We ran PET-MAD-S 1.6 (machine-learned potential) on Ba2Ga3Al4Ge (space group P-4m2) (+1.5% biaxial strain in the (001) plane) and found that its volume per atom is 23.2 Å3/atom.

We ran DFT (r2SCAN) on ordered Hf0.25Ti0.25Zr0.5TaGe (space group P4mm, #99) (+1% strain applied along the [100] axis) and found that its volume per atom is 18.2 Å3/atom.

We ran PET-OMat-S (machine-learned potential) on Ti8Ir (space group I4/mmm, #139) and found that its volume per atom is 16.5 Å3/atom.

When SiC (space group P3m1) is calculated with Vashishta (force field), the volume per atom is 10.3 Å3/atom. In the lab, SiC (24-layer polytype, R3m) shows a volume of 10.37 Å³/atom (diffraction).

We ran DFT (PBEsol) on ordered CdS0.25Se0.5Te0.25 (space group P-4m2, #115) (+1% strain applied along the [001] axis) and found that its volume per atom is 28.8 Å3/atom.

We ran MACE-MPA-0 (machine-learned potential) on Ca4AgO5 (space group I4/m, #87) and found that its volume per atom is 13.9 Å3/atom.

We ran DFT (PBEsol) on bcc Sn (space group Im-3m, #229) (under 4.5 GPa) and found that its volume per atom is 24.2 Å3/atom. As measured, Sn (I41/amd) at ambient pressure has a volume of 27.06 Å³/atom (298 K, diffraction).

When ordered Cd0.5Hg0.5Se (space group P-4m2, #115) is calculated with PET-OMat-S (machine-learned potential), the volume per atom is 30.4 Å3/atom.

We ran DFT (PBEsol) on Ag5Sn2 (space group P-1, #2) (under biaxial strain of +1.6% in the (010) plane) and found that its volume per atom is 18.9 Å3/atom.

When Na2TlPO4 (space group I-42m, #121) is calculated with MS1, the volume per atom is 14.8 Å3/atom.

We ran LAK on MgTaRh2 (space group Fm-3m, #225) and found that its volume per atom is 15.8 Å3/atom.

We ran PET-OMat-S (machine-learned potential) on Cu2P2O7 (space group P2_1/c, #14) and found that its volume per atom is 11.3 Å3/atom. Measurements on Cu2P2O7 (C2/m) find a volume of 10.91 Å³/atom (diffraction).